Simulation summary

formula	symmetry	method	bulk modulus [GPa]	experimental value
TiTaB₂	Pmmm, no. 47	DFT (r2SCAN)	247	-
Ga2TaO3	P-31m	r²SCAN+rVV10	94	-
Rb2MgCl4	Pnma	DFT (r2SCAN)	12	-
CaCeNb₂O₈	C2, no. 5	DFT-PBEsol	134	-
CaCo₅O₁₀	C2/c, no. 15	r²SCAN+U	69	-
Sc3ZrTc8	P3m1	DFT (r2SCAN)	207	-
Pt₂SiS₆	R3̄, no. 148	r²SCAN+rVV10	48	-
CaPo	P6₃/mmc, no. 194	DFT (r2SCAN)	35	-
Ba₂SrAg₃Cu₃Si₃Te₁₂	P1, no. 1	DFT (r2SCAN)	37	-
Y₂ScAlN	P4/mmm, no. 123	DFT (r2SCAN)	99	-
24R-SiC	-	DFT (r2SCAN)	228	SiC (β (3C), F-43m): bulk modulus 225 GPa (298 K, from elastic constants)
Hf₄Be₂GeSiTe₂	Pmm2, no. 25	r²SCAN+rVV10	67	-
Al5Ge3	Pmma	DFT (r2SCAN)	79	-
K₅Ni₂O₄F	I4/mmm, no. 139	r²SCAN+U	34	-
ordered SiSe₁.₂S₀.₈	I4̄, no. 82	DFT (r2SCAN)	11	-
LiBa₄CrRe₂O₁₂	R3̄m, no. 166	r²SCAN+U	128	-
AlAs₇	P2₁3, no. 198	r²SCAN+rVV10	19	-
Ga₄Al₅BiSb₆As₂	P1, no. 1	DFT (r2SCAN)	57	-
SmNiC₂	Amm2, no. 38	DFT (r2SCAN)	161	-
ordered W₀.₅Mo₀.₅F₃	R3̄, no. 148	r²SCAN+U+rVV10	40	-
NH₄LiSeO₄	Pna2₁, no. 33	DFT (r2SCAN)	25	-
Cs₅OsTa₄OF₂₉	P1, no. 1	r²SCAN+rVV10	20	-
Li₂Cu₅Be₆	R3̄m, no. 166	DFT (r2SCAN)	108	-
ordered Ge₀.₅Si₀.₅O₂	Cmmm, no. 65	r²SCAN+rVV10	289	-
BaTi2VCo3Sb4	R3m	DFT (r2SCAN)	90	-
GaTiSbO6	P42nm	r²SCAN+U	222	-
HgZnGeTe₄	I4̄, no. 82	r²SCAN+rVV10	35	-
Be2SiO4	Pmn21	DFT (r2SCAN)	139	Be2SiO4 (R-3): bulk modulus 212.8 GPa (isotropic average of measured elastic constants)
ThSiH2	P3m1	DFT (r2SCAN)	85	-
MoO₃	R3c, no. 161	DFT (r2SCAN)	34	-
SnO₂	C2/m, no. 12	DFT (r2SCAN)	180	SnO2 (rutile, P42/mnm): bulk modulus 211.73 GPa (298 K, isothermal, Hill average from single-crystal constants, ultrasonic pulse)
ordered Cd₀.₅Zn₀.₅O	Pmc2₁, no. 26	DFT (r2SCAN)	94	-